DFT results

1. tetragonal FePt<sub>2</sub>Zn (P4/mmm, No. 123): SOGGA volume 13.6 Å³ per atom
2. monoclinic C<sub>6</sub>H<sub>6</sub>BrN (P2<sub>1</sub>/m, No. 11), P = 1.5 GPa: PET-OMAD-S+D3(BJ) (machine-learned potential) volume 9.5 Å³ per atom; vs experiment: C6H6BrN (P21/m) at ambient pressure: volume = 11.43 Å³/atom (120 K, diffraction)
3. tetragonal NiPt<sub>5</sub>Zn<sub>4</sub> (P4/mmm, No. 123): revTPSS magnetic moment 0.10 μB per atom
4. Co3AuIn5Sn3 (Cm): SevenNet-0 (machine-learned potential) (remark: without LO-TO splitting) highest zone-center phonon 182 cm⁻¹
5. rhombohedral Al<sub>3</sub>In<sub>4</sub>NP<sub>6</sub> (R3m, No. 160): HSE06 theoretical band gap 0.30 eV
6. MnFe6Pd (Pmm2): PBEsol+DMFT largest lasting moment of a d shell in the paramagnet 3.401 μB, largest instantaneous moment of a d shell 3.596 μB
7. cubic FeS<sub>4</sub>Ti<sub>2</sub> (Fd-3m, No. 227), P = 4 GPa: optB88-vdW density of states within about 0.4 eV of the Fermi level 0.886 states/eV per atom, largest spin moment on one atom 2.616 μB
8. rhombohedral Cl<sub>6</sub>In<sub>2</sub>Zr (R-3, No. 148): LDA theoretical smallest direct gap 2.721 eV
9. monoclinic C<sub>3</sub>H<sub>9</sub>ClSi (P2<sub>1</sub>/m, No. 11), P = 0.5 GPa: PET-OMat-S+D3(BJ) (machine-learned potential) volume 10.3 Å³ per atom; vs experiment: C3H9ClSi (P21/m) at ambient pressure: volume = 11.72 Å³/atom (157 K, diffraction)
10. tetragonal BMo (I4<sub>1</sub>/amd, No. 141), uniaxially strained by -1.5% along [001]: r2SCAN volume 10.2 Å³ per atom; vs experiment: unstrained BMo (I41/amd): volume = 10.23 Å³/atom (diffraction)
11. WRe2S2Se4 (Cm): MS-B86bl (remark: doubtful: the gap is so narrow that the bands may be crossed or inverted) theoretical band gap 0.14 eV
12. Co2AgAl4 (R-3m), spins ferromagnetic: r2SCAN-L (remark: doubtful: it includes the strain energy of another functional's geometry) formation energy -0.19 eV per atom
13. Mn2In3 (P4/m): PBEsol (remark: not the ground state) formation energy 0.27 eV per atom
14. orthorhombic AlO<sub>4</sub>W (Pmmm, No. 47): PBEsol volume 10.2 Å³ per atom; vs experiment: AlO4W (C2/m): volume = 9.78 Å³/atom (diffraction)
15. BaCuAs (I41md): r2SCAN formation energy -0.87 eV per atom
16. CsMg2Cd2As3 (P4mm): HSE06 bulk modulus 28 GPa
17. BaSrMgGa2As4 (Cm): r2SCAN formation energy -0.86 eV per atom
18. Zr3V3Ir2 (Pmm2): PET-MAD-S 1.6 (machine-learned potential) volume 16.7 Å³ per atom
19. monoclinic Ca<sub>2</sub>INi (P2<sub>1</sub>/m, No. 11): PET-OMat-S (machine-learned potential) bulk modulus 26 GPa
20. tetragonal Pd<sub>7</sub>W (I4/mmm, No. 139): TM theoretical band gap 0.00 eV
21. trigonal BrSbTe (P3m1, No. 156): HSE06+D3 onset of strong absorption (10 per μm) 2.134 eV, reflectance at 589 nm 35.52 %, refractive index at 589 nm 3.896, extinction coefficient at 589 nm 0.447, refractive index at 193 nm 0.865, extinction coefficient at 193 nm 1.934
22. monoclinic LaPbRuSi (P2<sub>1</sub>/m, No. 11): r2SCAN volume 22.4 Å³ per atom
23. monoclinic Li<sub>2</sub>NiO<sub>4</sub>Pb (P2/m, No. 10): BEEF-vdW theoretical band gap 0.48 eV
24. C6H6S6 (P21/c): HSE06+BSE binding energy of the lowest direct exciton 1.065 eV, energy of the lowest bright exciton 2.350 eV
25. rhombohedral BiInSe<sub>2</sub> (R3m, No. 160), +1.5% strain along the [1-100] axis, no transverse cell relaxation: rVV10 hole mass (harmonic mean over directions) 0.143 m_e, energy relative to the unstrained cell 1.146 meV/atom, uniaxial stress, positive in tension 0.793 GPa
26. monoclinic C<sub>8</sub>H<sub>8</sub>BrNO<sub>2</sub> (P2<sub>1</sub>, No. 4): r2SCAN+D3(BJ) lattice constant b 9.083 Å, lattice constant c 11.84 Å, density 1.861 g/cm³, mean distance to the nearest neighbour 1.185 Å, β of the conventional cell 97.56 °, shortest distance from N to its first shell of neighbours 1.008 Å; vs experiment: a = 3.985, b = 9.108, c = 12.141 Å (single crystal, 296 K, single-crystal X-ray diffraction, on the paper's own axes)
27. cubic Fe<sub>7</sub>Ge (Fm-3m, No. 225): HSE06 density of states within about 0.2 eV of the Fermi level 0.403 states/eV per atom, spin polarisation near the Fermi level -57.01 %, largest spin moment on one atom 3.086 μB
28. tetragonal Bi<sub>2</sub>NiRuTi<sub>2</sub> (I-42d, No. 122): r2SCAN bulk modulus 130 GPa
29. rhombohedral IrMg<sub>3</sub>O<sub>6</sub> (R-3, No. 148), (0001) biaxial strain, ε = -2%: MACE-MPA-0 (machine-learned potential) energy relative to the unstrained cell 5.644 meV/atom, mean in-plane stress, positive in tension -4.075 GPa
30. orthorhombic Nb<sub>5</sub>Ru (Cmmm, No. 65): SevenNet-l3i5 (machine-learned potential) formation energy -0.07 eV per atom
31. monoclinic MnO<sub>6</sub>Sr<sub>2</sub>W (P2<sub>1</sub>/c, No. 14): r2SCAN (remark: not the ground state) volume 12.9 Å³ per atom; vs experiment: volume = 12.92 Å³/atom (diffraction)
32. cubic Cu<sub>4</sub>ZnZr (F-43m, No. 216): r2SCAN Poisson's ratio (Hill average) 0.308, longitudinal speed of sound in a polycrystal 5.294 km/s, transverse speed of sound in a polycrystal 2.787 km/s, elastic Debye temperature 389.0 K